{"compound": "Zn₂HgCdS₂Se₂", "space_group": "No. 156", "system": "m/n superlattice, m = 1, n = 1", "method": "GGA-PBEsol", "remark": "doubtful", "average electronic part of the relative permittivity": 8.394, "n_∞ (orientational average)": 2.897}
{"compound": "TiHfO₄", "space_group": "No. 119", "system": "m/n superlattice, m = 1, n = 1", "method": "GGA-PBE", "average electronic part of the relative permittivity": 5.387}
{"compound": "Mg₃AsP", "space_group": "No. 156", "system": "m/n superlattice, m = 1, n = 1", "method": "GGA-PBEsol", "average electronic part of the relative permittivity": 10.11, "n_∞ (orientational average)": 3.180}
{"compound": "AgRbMg₂F₆", "space_group": "No. 123", "system": "m/n superlattice, m = 1, n = 1", "method": "GGA-PBE", "average electronic part of the relative permittivity": 2.410, "n_∞ (orientational average)": 1.552, "birefringence Δn (n_e − n_o)": -0.010}
{"compound": "Cs2IBr", "space_group": "P4/mmm", "system": "1 + 1 superlattice", "method": "AM05", "average electronic part of the relative permittivity": 3.111, "n_∞ (orientational average)": 1.764, "birefringence Δn (n_e − n_o)": 0.009}
{"compound": "Al₂PAs", "space_group": "No. 160", "method": "GGA-PBEsol", "average electronic part of the relative permittivity": 8.879, "n_∞ (orientational average)": 2.980}
{"compound": "YLaO₃", "space_group": "No. 156", "system": "m/n superlattice, m = 1, n = 1", "method": "LDA", "average electronic part of the relative permittivity": 4.689, "n_∞ (orientational average)": 2.165, "birefringence Δn (n_e − n_o)": -0.038}
{"compound": "BaSrCa2N2Cl2", "space_group": "R3m", "system": "1 + 1 superlattice", "method": "GGA-PBE", "average electronic part of the relative permittivity": 4.915, "n_∞ (orientational average)": 2.217}
{"compound": "anatase TiO2", "space_group": "I41/amd", "method": "LDA", "average electronic part of the relative permittivity": 6.799, "measured": "electronic permittivity = 6.25 (anatase, single crystal, from square of refractive index)"}
{"compound": "matlockite-type BaFBr", "space_group": "No. 129", "method": "LDA", "average electronic part of the relative permittivity": 3.276, "n_∞ (orientational average)": 1.810, "birefringence Δn (n_e − n_o)": -0.025, "measured": "refractive index = 1.738 (powder, at 589 nm, in the basal plane, grain immersion in white light)"}
{"compound": "PtPdAs₄", "space_group": "No. 5", "system": "m/n superlattice, m = 2, n = 2", "method": "GGA-PBEsol", "remark": "doubtful", "average electronic part of the relative permittivity": 26.45, "n_∞ (orientational average)": 5.143}
{"compound": "marcasite-type OsP₂", "method": "GGA-PBEsol", "remark": "doubtful", "average electronic part of the relative permittivity": 17.91, "n_∞ (orientational average)": 4.233}
{"compound": "SrZnF4", "space_group": "P4/mmm", "method": "GGA-PBEsol", "average electronic part of the relative permittivity": 2.612}
{"compound": "Ba₂F₂BrCl", "space_group": "No. 99", "system": "m/n superlattice, m = 1, n = 1", "method": "GGA-PBEsol", "average electronic part of the relative permittivity": 3.218, "n_∞ (orientational average)": 1.794, "birefringence Δn (n_e − n_o)": -0.020}